First-principles data

HISS+SOC predicts that Cu3Ni3Sn2 (space group Fmmm, #69) (remark: doubtful: it relaxed to a cell whose proportions differ from the given one's by over 8%) has a theoretical E_gap of 0.00 eV.
MACE-MPA-0 (machine-learned potential) predicts that HfVAl2 (space group P4/mmm, #123) has a bulk modulus of 133 GPa.
r2SCAN meta-GGA predicts that Ba4Ag3AuAs2P2 (space group Imm2, #44) has an atomic volume of 26.9 Å³ per atom.
GGA-PBEsol predicts that IrCuZnAl (space group I-4m2, #119) has an E_f of -0.39 eV atom⁻¹.
r2SCAN meta-GGA predicts that GaIn3As4 (space group P-3m1, #164) has a lowest zone-centre optic mode frequency (negative when imaginary) of 37.37 cm^-1.
vdW-DF3-opt1 predicts that BaSrZr2O6 (space group I-42m, #121) has a Γ-point frequency of the computational cell's topmost phonon branch of 786.2 cm^-1.
r2SCAN meta-GGA predicts that Mg3Au2Ag3 (space group P-62m, #189) has a phonon-limited in-plane resistivity ρab at room temperature of 7.801 μΩ-cm, a ρc (phonon-limited, 300 K) of 7.124 μΩ-cm, an electron-phonon coupling constant λ of 0.283 and a conduction-electron mean free path at room temperature of 17.07 nm.
GGA-PBEsol predicts that CdBePH (space group P3m1, #156) has a bulk modulus of 68 GPa.
GGA-PBEsol gives Li3NbO4 (space group I4/mmm) (at 3 GPa) an atomic volume of 8.6 Å³ per atom. As measured, Li3NbO4 (C2/m) at ambient pressure has a volume of 9.39 Å³/atom (20 K, diffraction).
GGA-PBEsol gives Ag3TaTe4 (space group P-43m, #215) a theoretical minimum direct energy gap of 1.638 eV.
PBE0+SOC gives SrWS4 (space group I41/a) a theoretical minimum direct energy gap of 2.805 eV, a shear modulus (VRH average) of 10.30 GPa, a Young's modulus (Voigt–Reuss–Hill average) of 27.98 GPa, a C11 of 56.29 GPa, a C12 of 27.95 GPa and a C13 of 24.46 GPa.
r2SCAN meta-GGA predicts that Ag2Bi2O2SSe (space group P4mm, #99) has an electron effective mass of 0.23 m_e.
DFT-LDA predicts that W3Ge2Si4 (space group C222, #21) has a theoretical E_gap of 0.00 eV.
PET-MAD-S 1.6 (machine-learned potential) gives RaP2O6 (space group P-31m, #162) a bulk modulus of 130 GPa.
LDA (VWN) gives Zr2SSe2Te (space group P3m1, #156) a density of states within about 0.2 eV of the Fermi energy of 0.219 states/eV per atom.
optB88-vdW gives Cs2CaH2F2 (space group I4/mmm, #139) (at 4 GPa) (remark: without LO-TO splitting) a top zone-centre optical mode of 1121 cm^-1.
GGA-PBEsol predicts that Ti3Ta3C4N2 (space group P4mm) has a lowest zone-centre optic mode frequency (negative when imaginary) of 87.87 cm^-1.
GGA-PBEsol predicts that MgS2 (space group Pa-3, #205) (+2% biaxial strain in the (001) plane) (remark: without LO-TO splitting) has a top zone-centre optical mode of 483 cm^-1.
r2SCAN meta-GGA predicts that SbSO (space group I4/mmm) has an E_f of -0.71 eV atom⁻¹.
PET-OMAD-S (machine-learned potential) predicts that BePbS2 (space group C2/m) has an atomic volume of 20.5 Å³ per atom.
rSCAN gives KSrBi (space group F-43m, #216) an electron effective mass of 0.16 m_e.
rVV10 predicts that Al2ZrN2 (space group R-3m) (remark: without LO-TO splitting) has a top zone-centre optical mode of 515 cm^-1.
mBEEF gives TaW2ReP4 (space group P-6m2, #187) a density of states within about 0.2 eV of the Fermi energy of 0.452 states/eV per atom.
TM gives ScGa5N6 (space group P3m1) (on the lattice of ScAl5N6) a theoretical minimum direct energy gap of 2.468 eV.
r2SCAN+D3(BJ) gives CaMgBiCl (space group R-3m, #166) an electron effective mass of 0.35 m_e.
optB86b-vdW gives Sn5Si2C (space group P3m1, #156) (at 8 GPa) a density of states within about 0.2 eV of the Fermi energy of 0.287 states/eV per atom.
PET-OMAD-S (machine-learned potential) predicts that Ba2SrO3 (space group P-3m1, #164) has an atomic volume of 19.5 Å³ per atom.
HSEsol+SOC predicts that ilmenite-type CaSnO3 has a theoretical E_gap of 4.92 eV. In the lab, it shows a band gap of 4.4 eV (powder, optical absorption).
r2SCAN meta-GGA predicts that NaIrSe2 (space group P-3m1, #164) has an E_f of -0.76 eV atom⁻¹.
vdW-DF-cx predicts that SrAuAs (space group P-6m2, #187) (remark: doubtful: it includes the strain energy of another functional's geometry) has an E_f of -0.93 eV atom⁻¹.
HSE06 hybrid DFT predicts that Pb3GeO8 (space group P-4m2) (remark: doubtful) has a theoretical E_gap of 0.41 eV.
GGA-PBEsol gives Cd2HgS3 (space group Imm2, #44) a theoretical E_gap of 0.45 eV.